Simulation summary

## B2 CuY, (110) slab, slab thickness = 14.5 Å
r2SCAN meta-GGA results
surface formation energy: 1.19 J/m²

## TiNbGe4 (F222), (110) surface, 4.4 Å film
DFT (PBEsol) results
work function: 4.23 eV

## ordered Mg₀.₅Cd₀.₂₅Zn₀.₂₅Te (P3m1), neutral Te vacancy (VTe) (next to 4 Mg), 32-site supercell
HSE06@PBE results
calculated widest DOS gap near the Fermi level E_F: 1.598 eV
calculated occupied-unoccupied gap: 1.598 eV

## NiSi (Pmmn), (110) surface, 6.6 Å film
r2SCAN meta-GGA results
calculated band gap: 0.00 eV
measured: bulk NiSi (Pnma): band gap = 0 eV (a metal, no gap)

## rutile F₂Mn (P4₂/mnm), Bi on the Mn site (BiMn), substitution level 1/8
PBEsol+U results
remark: doubtful: the run may have ended in a false, metastable or unconverged electronic or spin state
net spin magnetization integrated over the cell: 4 Bohr magnetons

## lanthanum antimonide (La₂Sb) (I4/mmm), neutral Sb vacancy (VSb), 30-atom host supercell, Sb-rich regime
DFT (PBEsol) results
formation enthalpy: 4.26 eV

## Li-Ag-Au compound Li₂AgAu₅ (C222)
DFT-LDA results
average distance from Au to its 12 nearest neighbors: 2.800 Å

## tantalum tungsten molybdenum sulfide (TaWMoS₆) (Cm), 2D sheet, 2-layer-thick film
DFT-LDA results
work function: 6.07 eV

## ordered Sc₀.₅Ga₀.₅N (P3m1), neutral Sc vacancy (VSc), 36-site supercell
DFT (PBEsol) results
calculated widest DOS gap near the Fermi level E_F: 1.171 eV
calculated occupied-unoccupied gap: 0.465 eV

## S₂Se₂TaW (Pm)
PBE+D3(BJ) results
mean atomic volume: 19.3 Å³/atom

## Au-In compound AuIn₂, slab model of the (111) surface, ~11 Å thick
DFT-LDA results
work function: 4.38 eV

## Ga2AlAsSb2, (010) film, about 9 Å thick ({100} on the underlying tetragonal axes), with P for the outermost As
DFT (PBE) results
electron affinity: 4.03 eV

## HfSSe, 2D sheet
DFT (PBE) results
remark: doubtful
electron affinity: 5.10 eV

## Ti-Ru-Al compound TiRu₂Al (P4/mmm)
r2SCAN meta-GGA results
formation enthalpy: -0.83 eV/atom

## rock-salt TiN (Fm-3m), (001) surface, 4.2 Å film
DFT (PBE) results
remark: doubtful: it includes the strain energy of another functional's geometry
surface formation energy: 1.26 J/m²

## KLaTi2O6 (I-42m), (100) surface, 8.3 Å film
DFT (PBE) results
ionization potential: 5.93 eV

## yttrium iron nickel silicide (YFeNiSi₂) (I-4m2), (100) slab, slab thickness = 3.8 Å
DFT (PBEsol) results
remark: doubtful
work function: 4.26 eV

## ordered TiPtGe₀.₅Si₀.₅ (R3m), Zr on the Ti site (ZrTi) (10-fold site), in-plane biaxial strain of -0.8%, (0001) orientation (pseudocubic {111}), 1-in-8 substitution
HSE06 hybrid DFT results
calculated widest DOS gap near the Fermi level E_F: 1.604 eV
calculated occupied-unoccupied gap: 1.604 eV

## ordered In₀.₅Ga₀.₅P₀.₂₅Sb₀.₇₅ (R3m)
DFT (PBEsol) results
DOS near E_F (about ±0.4 eV): 0.110 states/eV per atom

## Si2N2O (Cmc21)
HSEsol results
calculated lowest direct bandgap: 6.474 eV

## MoN, (11-20) film, about 9 Å thick
HSE06 hybrid DFT results
calculated band gap: 0.00 eV

## FeB-type SiTi, Sb on the Si site (SbSi), 6.25% Sb substitution
AM05 results
DOS near E_F (about ±0.4 eV): 0.421 states/eV per atom

## CHfN₂Ti₂ (I4mm)
DFT (PBEsol) results
remark: doubtful: the k-mesh, or the interpolation on it, may be too coarse
DOS near E_F (about ±0.4 eV): 0.312 states/eV per atom

## zinc-blende CdTe (F-43m), (110) slab, slab thickness = 4.7 Å
RPBE results
calculated band gap: 2.01 eV
measured: bulk CdTe (F-43m): band gap = 1.5 eV (bulk)